formula	space group	case	method	volume [Å³ per atom]	measured
Ga4InN6Sc	Cm, monoclinic	-	GFN1-xTB (tight binding)	12.6	-
C4GeSi3Sn2	P3m1, trigonal	-	rev-vdW-DF2	14.6	-
FeNi6Pt	Pmm2, orthorhombic	-	GGA-PBEsol	11.2	-
CoSe	P63/mmc	-	GGA-PBEsol	13.9	volume = 15.12 Å³/atom (diffraction)
GeSi3	P-4m2	+1.2% biaxial strain in the (100) plane	Tersoff (force field)	21.0	-
Sr2ZrSnO6	I4/m	-	GGA-PBE	13.9	-
O6SnTiZn2	R3, rhombohedral	under uniaxial strain of +1.5% in the [0001] direction	rigid-ion Morse (force field)	10.6	-
Ti3VO8	C2/m	-1.5% uniaxial strain along [010]	SevenNet-0 (machine-learned potential)	10.6	-
CdPbSeTe	P3m1, trigonal	-	GGA-PBEsol	36.4	-
Nb4VC5	R-3m	+1% biaxial strain in the (11-20) plane	MACE-MPA-0 (machine-learned potential)	11.1	-
Al2GaInO6	R3, rhombohedral	under uniaxial strain of -1.6% in the [0001] direction	GGA-PBE	10.0	-
ordered W0.5Mo0.5N	Imm2, orthorhombic	-	SevenNet-l3i5 (machine-learned potential)	10.2	-
As2In4NP	P1, triclinic	-	GGA-PBE	24.9	-
CuFPPb	P4/mmm, tetragonal	-	GGA-PBEsol	18.4	-
ordered Cd0.25Zn0.75S	Pm, monoclinic	-	PET-OMat-S (machine-learned potential)	21.6	-
antiperovskite Fe3RhN	Pm-3m	-0.5% biaxial strain in the (001) plane	GGA-PBE	11.3	-
CdHfIn2O6	P-6m2, hexagonal	-	SevenNet-l3i5 (machine-learned potential)	14.3	-
As3In5N2	C2, monoclinic	(001) biaxial strain, ε = -0.5%	LAK	23.3	-
AlH4Li	P-43m, cubic	-	MACE-MPA-0 (machine-learned potential)	11.5	AlH4Li (P21/c): volume = 11.47 Å³/atom (diffraction)
Nb2PdSi4Ta	Pm, monoclinic	-	PET-OMat-S (machine-learned potential)	15.6	-
SnPbSi	P3m1	-	PET-MAD-S 1.6 (machine-learned potential)	31.6	-
ordered SnS1.5Se0.5	P3m1, trigonal	(0001) biaxial strain, ε = -0.5%	PET-MAD-S 1.6+D3(BJ) (machine-learned potential)	23.6	-
Nb4CP3	P3m1	-	r²SCAN	14.9	-
GeO8SiZr2	I-4, tetragonal	(100) biaxial strain, ε = +1%	rigid-ion Morse (force field)	10.4	-